Calculated properties

With DFT (r2SCAN), we obtain for VZn [P4/nmm] a bulk modulus B_0 of 135 GPa. With DFT (PBE), we obtain for Heusler MnRh2Ge [#225] a total magnetic moment per atom of 1.19 μB per atom. When it is measured, the saturation moment per atom is 1.16 μB (L2_1 Heusler). With DFT (r2SCAN), we obtain for tetragonal NaCsS [#129] a D_calc of 3.44 g/cc, an energy relative to competing phases of -41 meV atom⁻¹ and an E_coh per atom of 2.86 eV per atom. Calculations on cubic Al8Pt5Ni3 [#221] with DFT (PBE) yield a mean atomic volume of 13.8 A^3/atom. With r2SCAN+rVV10, we obtain for Rb2OsF6 [P-3m1] a D_calc of 5.56 g/cc, an energy relative to competing phases of -46 meV atom⁻¹ and an E_coh per atom of 4.29 eV per atom. With a test of r2SCAN+U's magnetic order (no splitting calculated), we obtain for Ba2MnTiO6 [R-3m] an average altermagnetic splitting ⟨ΔE⟩ from HSE06 of 0.000 eV. Calculations on CH2NCl5 [P21/m] with r2SCAN+D4 yield a total magnetic moment per atom of 0.00 μB per atom. With r2SCANh, we obtain for monoclinic CuFeO5P [#15] a calculated E_g^dir of 2.69 eV and a D_calc of 4.47 g/cc. With DFT (r2SCAN), we obtain for tetragonal ZnGe2P2 [#141] a mean atomic volume of 20.6 A^3/atom. With DFT (r2SCAN), we obtain for monoclinic InAlCm2O6 [#14] a D_calc of 10.03 g/cc and an E_coh per atom of 6.11 eV per atom. With DFT (r2SCAN), we obtain for hexagonal Bi5HfLa3 [#193] a D_calc of 9.85 g/cc, an energy relative to competing phases of -36 meV atom⁻¹, an E_coh per atom of 4.25 eV per atom and a density of states at the Fermi level of 0.326 per eV per atom. With r2SCAN+rVV10, we obtain for orthorhombic Th2KSe6 [#71] a mean atomic volume of 28.4 A^3/atom. With DFT-LDA, we obtain for orthorhombic BiHgK [#62] a calculated band gap of 0.00 eV. Calculations on orthorhombic Ga4NiEu [#63] with DFT (r2SCAN) yield a shear modulus G of 52.5 GPa and a modulus of elasticity of 129 GPa. Calculations on RbScO2 [P63/mmc] with G₀W₀@r2SCAN (with r2SCAN's spin-orbit coupling added) yield a calculated minimum direct band gap (G0W0+SOC) of 6.38 eV and a calculated G0W0+SOC direct–fundamental gap difference of 0.49 eV. With DFT (r2SCAN), we obtain for trigonal Bi [#164] a mean atomic volume of 40.2 A^3/atom. In the lab, Bi (R-3m) shows a volume of 35.38 Å³/atom (diffraction).